Computed values

crystal & symmetry & system & theory & result & lab value \\
\hline
rhombohedral Ag2In & R-3m, #166 & - & RPBE & average DOS within approximately ±0.2 eV of the Fermi level 0.302 states/eV per atom; average vF 11.86 10⁵ m/s; direction-averaged ωp 8.748 eV; ħω_p,ab 8.976 eV; unscreened plasma frequency along c 8.273 eV; orientation-averaged ρλ product 8.650 10⁻¹⁶ Ω m² & - \\
monoclinic TiTaC2 & P2/m, #10 & -0.75% uniaxial strain along [001] & TPSS & average DOS within approximately ±0.4 eV of the Fermi level 0.288 states/eV per atom & - \\
rhombohedral InSc2AlO6 & R3, #146 & - & LAK & electron effective mass m* 0.52 m_e & - \\
Fe7Mn & P-6m2 & - & DFT (PBEsol) & calculated density 9.390 g/cc; average nearest-neighbor distance 2.379 Å; unit-cell parameter a 2.432 Å; c-axis length 15.39 Å; avg. NN distance at the Mn site (12 neighbors) 2.412 Å & - \\
2H-copper indium oxide & - & -1.6% biaxial strain in the (11-20) plane & PET-MAD-S 1.6+D3(BJ) (machine-learned potential) & mean atomic volume 13.3 Å³/atom & unstrained CuInO2 (R-3m): volume 13.60 Å³/atom (diffraction) \\
tetragonal Al2PSb & P-4m2, #115 & - & HSE03 & theoretical electronic band gap 1.08 eV & - \\
orthorhombic tantalum(V) oxide & Cmmm, #65 & +1.5% biaxial strain in the (001) plane & DFT (PBE) & mh* (harmonic average over directions) 2.264 m_e; ΔE vs. the undeformed cell 10.06 meV atom⁻¹; mean in-plane stress σ∥ (positive = tensile) 7.667 GPa & - \\
alpha-beryllium sulphate & - & -3% uniaxial strain along [110], other dimensions held & PBE+D3(BJ) & ΔE vs. the undeformed cell 2.606 meV atom⁻¹; longitudinal stress in uniaxial tension (+) or compression (−) -2.071 GPa & - \\